Calculated properties

Formula  Space group  System  Method  Cell volume per atom [Å³ per atom]  experiment
TiIr2PtSi4  Pm  ε_[010] = -2%, uniaxial  r²SCAN  15.2  -
Ge3Si5  P3m1  -  PET-MAD-S 1.6 (machine-learned potential)  21.1  -
VSi  Fm-3m  -  r²SCAN  14.5  -
GaAl7As8  P-4m2  biaxially strained by +2% in the (001) plane  GGA-PBEsol  23.3  -
MgCuPCl  I-4m2  -  PET-MAD-S 1.6 (machine-learned potential)  18.2  -
Ga5AlN4P2  Cm  -  MACE-MPA-0 (machine-learned potential)  14.2  -
HfMoN2  P3m1  biaxially strained by -2.4% in the (0001) plane  GGA-PBEsol  10.3  -
Bi2SbTe3  P3m1  -  DFT-LDA  32.5  -
WAg  Pm-3m  -  GGA-PBE  16.6  -
KSn2BiF2  P-6m2  at 2 gigapascals  PET-OMat-S (machine-learned potential)  21.9  -
In2Al2P3As  Pmm2  -  GGA-PBEsol  23.4  -
GaCuS2  P3m1  -  WC  16.9  GaCuS2 (I-42d): volume = 18.72 Å³/atom (diffraction)